DFT results

Task: estimate the r2SCAN+D3(BJ) result for NbSeS (P3m1) (4/4 superlattice).
Answer: volume 20.7 Å³/atom

Q: What does DFT (PBEsol) give for CaYSeS (P4/mmm) (1 + 1 superlattice)?
A: The volume is 22.3 Å³/atom.

Q: What does DFT (PBEsol) give for Sc3CuPt (P2/c) (2 + 2 superlattice)?
A: The volume is 19.6 Å³/atom.

Task: estimate the LAK result for AlN (F-43m).
Answer: volume 10.5 Å³/atom
When AlN (P63mc) is measured, the volume is 10.43 Å³/atom (diffraction).

Q: What does SevenNet-l3i5 (machine-learned potential) give for CsKRuI6 (R-3m) (2/2 superlattice)?
A: The volume is 43.0 Å³/atom.

Q: What does OFR2 give for Ta2Ti2WRu3 (P4mm) (2/2 superlattice)?
A: The volume is 15.3 Å³/atom.

Task: estimate the MACE-MPA-0 (machine-learned potential) result for TiMn2B (Cmcm).
Answer: volume 10.7 Å³/atom

Task: estimate the HSE06 hybrid DFT result for GeS2 (I-42d).
Answer: volume 24.6 Å³/atom
Measurements on GeS2 (I-42d) find a volume of 22.88 Å³/atom (diffraction).

Task: estimate the DFT-LDA result for MgZnC (P4/nmm) (1/1 superlattice).
Answer: volume 11.6 Å³/atom

Q: What does MS-B86bl give for TaTi (P4/nmm) (4/4 superlattice)?
A: The volume is 17.6 Å³/atom.

Task: estimate the DFT (PBEsol) result for BaCuGe2 (Cmcm).
Answer: volume 21.9 Å³/atom

Task: estimate the r2SCAN meta-GGA result for K4ZnCdPbSn (Cm).
Answer: volume 37.0 Å³/atom

Q: What does PET-OMat-S (machine-learned potential) give for Y4AgAuMg2 (P4/mmm) (1/1 superlattice)?
A: The volume is 25.3 Å³/atom.

Q: What does MACE-MPA-0 (machine-learned potential) give for Rh2SnSiS2 (P2_1) (2/2 superlattice)?
A: The volume is 17.6 Å³/atom.

Q: What does DFT-LDA give for NbSe (P-6m2)?
A: The volume is 16.9 Å³/atom.

Q: What does DFT (PBEsol) give for MnVRh2 (P4/mmm) (1/1 superlattice) (remark: not the ground state)?
A: The volume is 13.2 Å³/atom.